DFT results

crystal & symmetry & case & method & remark & result & observed \\
\hline
Σ77 (645)[11-2] symmetric tilt grain boundary in diamond-cubic Si & - & - & PBEsol & not checked against measurements; may depend on the cell's size & work of separation 2.40 J/m² & - \\
isolated Se⁰–Au⁰ atom pair & - & lowest electronic state found, classical scattering by the repulsive part of the potential, by centre-of-mass energy & scalar-relativistic MP2 & not checked against measurements & momentum-transfer cross section (at 100 eV) 4.84 Å²; momentum-transfer cross section (at 300 eV) 3.21 Å²; momentum-transfer cross section (at 1000 eV) 1.84 Å²; momentum-transfer cross section (at 3000 eV) 1.01 Å² & - \\
reaction Ir(cod)* + O* → Ir(cyclo[CCH2CH2CHCHCH2CH2CH])* + OH* on Ir(111) & - & cod: 1,5-cyclooctadiene & harmonic transition-state theory on rev-vdW-DF2 & this method missed its lab check on barriers & log10 of the forward rate constant in s⁻¹ (200 °C, per site at unit coverages) -0.2; log10 of the forward rate constant in s⁻¹ (300 °C, per site at unit coverages) 2.1; log10 of the forward rate constant in s⁻¹ (400 °C, per site at unit coverages) 3.7; log10 of the backward rate constant in s⁻¹ (300 °C, per site at unit coverages) 3.4 & - \\
reaction WFCl(g) + e⁻ → WCl⁺(g) + F(g) + 2e⁻ & - & - & CCSD(T)//ωB97X-D3(BJ) & not checked against measurements; a ground state's spin is unsure & thermochemical threshold energy at 0 K 13.93 eV & - \\
bare Mo(110) surface & - & reaction GaMe3 → GaMe2* + Me* (GaMe3 = trimethylgallium) at a full inhibitor layer of aniline (bound by aniline → C6H6N* + ½ H2; 2.6 per nm²), 1.54 nm² cell & r2SCAN+rVV10 & not checked against measurements; an unconfirmed saddle; the inhibitors move aside, over an unknown barrier & transition-state energy (relative to the separated reactants) 1.44 eV; activation barrier (from the adsorbed state) 2.15 eV & - \\
Co substituting for Si at the coincidence interface of B20 CoSi(001) with Ti(0001) & - & one antisite atom per 1.15 nm², matched at 6:15 surface cells, rotated by 0°, Ti strained by 3.4% and -0.5% & r2SCAN & not checked against measurements; an idealized interface, with no sites tried inside the Ti; the partner has distorted; a lower structure may exist; the host has moments that may be an artifact; the interface was relaxed in a higher electronic state; the conductor would break within itself first & free-surface segregation energy from a substitutional site in bulk CoSi (negative if bound) (antisite atom on the CoSi fracture surface) -0.30 eV & - \\
CN adspecies on the Si termination of Mo$_{5}$Si$_{3}$(110) & - & - & rev-vdW-DF2 & - & net Bader charge on the adsorbate -0.79 e; work function change on adsorption (one adsorbate per 1.01 nm²) 0.35 eV; highest harmonic wavenumber of the adsorbate 1888 cm-1 & - \\
quartz (silicon dioxide) & P3$_{2}$21 & P replacing Si, net spin 1 μB at charge 0 and 0 μB at charge -1, in a metastable form at charge 0 & HSE06 & one charge is never the lowest (negative U) & transition level above valence band (0/-1) 5.32 eV; transition level below conduction band (0/-1) 2.50 eV & - \\
isolated Cu adatom at an Zn-alloyed B-type step edge on Cu(111) (Zn in alternate edge sites) & - & - & transition-state theory on RPBE with r2SCAN+rVV10's prefactor & the same calculation in r2SCAN+rVV10 missed its lab check on barriers; the added element's arrangement is assumed; the prefactor is assumed, and may be tenfold off & rate per path of descending the step by exchange (25 °C) 1.3e+10 s⁻¹; rate per path of descending the step by exchange (100 °C) 3.5e+10 s⁻¹ & - \\
bare Ru(0001) surface & - & reaction Ru(acac)2(CO)2 → C12H13O6Ru* + H* (by C-H scission; Ru(acac)2(CO)2 = bis(acetylacetonato)dicarbonylruthenium), 1.57 nm² cell & optB88-vdW//r2SCAN+rVV10 & r2SCAN+rVV10 missed its lab check on barriers; the adsorbed molecule has a nearly broken bond & activation barrier (from the adsorbed state) 0.81 eV & - \\
IrAl & Pm-3m & Al on Ir's site paired with one Ir vacancy & RPBE & the same calculation in r2SCAN missed its lab check on diffusion in compounds & migration barrier 3.46 eV; migration barrier counted from the lowest metastable state on its path 2.78 eV & - \\
clean Si0.75Ge0.25(001)-2×1, strained to the lattice of Si (−1.0%) & - & reaction SiH4(g) → SiH3* + H* (dissociative adsorption; SiH3 goes to the Ge atom and H to the Si atom) at the two atoms of one dimer (bare Si and bare Ge), 2.36 nm² cell & rev-vdW-DF2//r2SCAN+rVV10 & not checked against measurements; one random arrangement of the alloy & adsorption energy before reaction (negative if bound) -0.38 eV; reaction energy (from the separated reactants to the product) -1.60 eV & - \\
Si-O bond cleavage in Si(OH)$_{3}$-OH by HF$_{2}$⁻ in aqueous solution & - & no further explicit waters, etchant at 1 mol/L, associative path & ωB97M-V/C-PCM//B3LYP-D4 & this method missed its lab check; with so few waters the separated reactants lie too high, so the etchant seems too reactive & Gibbs energy of the reactant complex relative to the separated reactants (25 °C) -6.8 kJ/mol; Gibbs energy of the first transition state relative to the separated reactants (Si-F forms, 25 °C) 32.1 kJ/mol; Gibbs energy of the intermediate relative to the separated reactants (adduct, 25 °C) 12.7 kJ/mol; Gibbs energy of the second transition state relative to the separated reactants (Si-O breaks and H transfer, 25 °C) 25.0 kJ/mol; Gibbs energy of the product complex relative to the separated reactants (25 °C) -23.7 kJ/mol & - \\
a-Zr$_{2}$Al$_{2}$O$_{7}$ & - & reaction Al-O + HF → Al-F + H-O of one molecule with one Al-O bond, at one 1.76 Å bond picked for a low product, with the attacked Al bonded to 4 O, and the leaving O to 3 Al at angles of 116° and 141° to the bond, before the molecule comes & r2SCAN+rVV10 & a learned potential made the glass & Bader charge of the attacked Al 2.48 e; Bader charge of the leaving O -1.66 e & - \\
H$_{2}$O(a) + O(a) → 2 OH(a) step on the RhAl(110) slab with both Al and Rh in the terminating layer & - & - & r2SCAN+rVV10//rev-vdW-DF2 & not checked against measurements & reaction energy (each species adsorbed separately) -0.33 eV & - \\
N-terminated rock-salt TiN(111) / C11b MoSi2(110) junction & - & listed from the bottom up, matched at 7:3 surface cells, strained by up to 0.6%, each crystal's close-packed rows turned from the last one's by 19° & PBEsol + Landauer transport & the same calculation in r2SCAN missed its lab check on sharp joins of pure metals; an idealized interface; sensitive to the cell, as the crystal has few channels & specific resistance 10.1 fΩ m²; mean electron reflection probability (incident from the lower TiN) 94.8 %; mean electron reflection probability (incident from the upper MoSi2) 43.1 %; Landauer conductance per area 0.06799 ×10¹⁵ S/m² & - \\
ScAu & Pm$\bar{3}$m & - & RPBE & the lattice has imaginary phonons at 295 K in one or more functionals & lattice constant a 3.439 Å & a = 3.369 Å (experimental lattice constant quoted from earlier work) \\
bare anatase TiO$_{2}$(101) slab & - & ordered monolayer of the phosphonic acid C10H6F17O3P (R-PO(OH)2 → RPO3H* + H*, R = 1H,1H,2H,2H-perfluorodecyl, H* on a surface anion), 2.07 molecules per nm², 2 per cell & rev-vdW-DF2 & not checked against measurements & reaction energy per molecule (from the uncoated surface and the gas, negative if favourable) -2.67 eV; reaction energy per area (from the uncoated surface and the gas, negative if favourable) -5.5 eV/nm² & - \\
amorphous InGaZnO4 of low density (5.24 g/cm³) & - & O atom (bonded to 2 In and 1 Ga at 1.84 to 2.38 Å), defect-free, quenched sample 8 & LAK on r2SCAN geometries & such values missed their lab check; a learned potential made the glass & quadrupole coupling C_Q of ¹⁷O 4.86 MHz & - \\
alpha-Al2O3 & R-3c & F on O's site, charge 0, spin 1/2, about C2 symmetry, nucleus: O with 4 Al at 1.82 to 2.03 Å, 1.99 Å from the atom with the most spin, mean of 2 alike & r2SCAN on HSE06 geometries & this charge is never the stable one & quadrupole coupling eQVzz/h of ¹⁷O 2.05 MHz; net spin on the atom (in its Voronoi cell) 0.088 electrons & - \\
polar orthorhombic (Pca21) ZrO2 with Sc on 6.25% of the cation sites, compensating vacancies on 1.56% of the O sites and uncompensated vacancies on 3.12% of the O sites & - & stress-free, one quasi-random Zr30Sc2O61 cell, single domain, axis 1 the long one and 3 along the polarization as counted from fluorite & PBEsol & not checked against measurements & elastic constant C11 341 GPa; elastic constant C22 350 GPa; elastic constant C33 339 GPa; elastic constant C23 121 GPa; elastic constant C13 112 GPa; elastic constant C12 141 GPa & - \\
H-covered Ge(001)-2×1 & - & reaction SiH4(g) + H* → SiH3* + H2(g) (exchange with a surface group; the molecule's Si atom gives one of its own H atoms to the leaving group, and takes the surface's) at a surface Ge atom, 2.56 nm² cell & ωB97M-V//r2SCAN+rVV10 with a CCSD(T) cluster correction & not checked against measurements & activation barrier (from the adsorbed state) 2.63 eV; transition-state energy (relative to the separated reactants) 2.36 eV; reverse barrier (from the adsorbed products) 2.68 eV; overall barrier (largest rise from any state to a later one, desorption included) 2.63 eV & - \\
Ti_2/1T-HfS$_{2}$ (monolayer) & - & lowest form found, unreacted with the surface & PBEsol & the same calculation in r2SCAN+rVV10 missed its lab check; a cluster changed between flat and heaped in this method; its magnetic state differs between methods & binding energy per atom against isolated adatoms (positive if bound) -0.07 eV; energy to detach one atom as an isolated adatom -0.15 eV; energy per atom relative to the bulk metal 0.56 eV; binding energy per atom against free atoms (positive if bound) 5.26 eV & - \\
gaseous GeCl2(NMe3) & - & name: dichloro(trimethylamine)germanium & r2SCAN-D4//ωB97X-D3(BJ) & not checked against measurements & vertical ionization energy 8.60 eV; adiabatic ionization energy 8.05 eV; adiabatic electron affinity (the anion is in loosely held pieces) 0.56 eV; anion vertical detachment energy (the anion is in loosely held pieces) 1.87 eV & - \\
(Gd, Ti)-codoped HfO$_{2}$ in the antipolar Pbca structure (12.5% and 6.25% cation substitution, respectively, with compensating vacancies at 3.12% of O sites) & - & stress-free, one quasi-random Hf26Gd4Ti2O62 cell & PBEsol & not checked against measurements & shortest edge of the pseudocubic cell 5.030 Å; middle edge of the pseudocubic cell 5.110 Å; longest edge of the pseudocubic cell 5.222 Å & - \\
bixbyite In2O3 & Ia-3 & Si on In's site, on the 8a site with 6 O neighbours at a mean 2.18 Å & DD-RSH-CAM & - & distance from the Si atom to its nearest neighbour, O (charge +1) 1.86 Å; displacement of the Si atom from the lattice site (charge +1) 0.00 Å & - \\
reaction HF* → F* + H* on Al-terminated θ-CuAl2(001) precovered with 10.9 F per nm² & - & 1.46 nm² cell & harmonic transition-state theory on rev-vdW-DF2 & this method missed its lab check on clean surfaces' barriers; the layer has a lower arrangement that the search missed; the barrier may be too high, as the path starts above the reactants' lowest state; the surface itself rearranges; counts from the reactant's rearranged layer; the top may be too high, as its layer is in a higher form than the reactant's; the search may have missed a lower arrangement of the layer; may include a further rebuilding of the surface; any barrier to entering the layer is left out; the saddle is mainly another motion than the bond's breaking & log10 of the reaction probability per collision from the gas (300 °C, if the layer doesn't block it) -2.1 & - \\
amorphous In-Ga-Zn oxide (In:Ga:Zn = 2:1:1) & - & Zn atom (bonded to 4 O at 1.94 to 2.07 Å), defect-free, quenched sample 4 & HSE06 on r2SCAN geometries & such values missed their lab check; a learned potential made the glass & quadrupole coupling C_Q of ⁶⁷Zn -20.5 MHz & - \\
amorphous-like RuO$_{2}$ layer on Ru(0001) with 3.8 surface OH per nm² (modelling Ru's native oxide) & - & reaction Hacac → acac* + H* (by O-H scission; Hacac = acetylacetone (enol)), 1.57 nm² cell & optB88-vdW//r2SCAN+rVV10 & not checked against measurements; its electronic state is in doubt; one patch of a glass that a learned potential made & reaction energy (from the separated reactants to the adsorbed products) -1.17 eV & - \\
gaseous SbH2(NHMe)⁻ & - & doublet, anion of: dihydrido(methylamido)antimony & ωB97X-D3(BJ) & the ion is at best metastable & Hirshfeld charge on the Sb atom -0.27 e; least positive Hirshfeld charge on one lone H on the central Sb -0.18 e; most positive Hirshfeld charge on one lone H on the central Sb -0.11 e; Hirshfeld charge on the methylamido ligand -0.45 e; Hirshfeld spin population on the Sb atom 0.62; lowest Hirshfeld spin population on one lone H on the central Sb 0.02 & - \\
isolated Zr⁰–Ag⁰ atom pair & - & lowest electronic state found, relative to the separate atoms & scalar-relativistic CCSD(T) & not checked against measurements & interaction energy (0.4 Å apart) 5305.9 eV; interaction energy (0.45 Å apart) 3742.2 eV; interaction energy (0.5 Å apart) 2727.7 eV; interaction energy (0.6 Å apart) 1560.7 eV; interaction energy (0.7 Å apart) 932.2 eV; interaction energy (0.8 Å apart) 552.8 eV & - \\
amorphous Si3N4 with 4.3 NH2 and 4.3 NH per nm² & - & reaction N-H* + MoCl5 → N-MoCl4* + HCl at a full inhibitor layer of octylphosphonic acid (bound by OctPO3H2 + NH2* → PC8H18O3* + NH3; 4.3 per nm²), less one molecule per cell,, 1.16 nm² cell, gas at 10 Pa & transition-state theory on r2SCAN+rVV10 & not checked against measurements; a higher saddle may lie on the way; from a constrained structure, not a true saddle; its edge-sharing tetrahedra may be unusually reactive; one patch of a glass that a learned potential made; the reference layer relaxed to a lower form; the slab has a lower form; with estimated vibrations & log10 of the prefactor of the reaction from the adsorbed state in s⁻¹ (400 °C) 10.7; log10 of the rate constant of the reaction from the adsorbed state in s⁻¹ (400 °C) -14.6 & - \\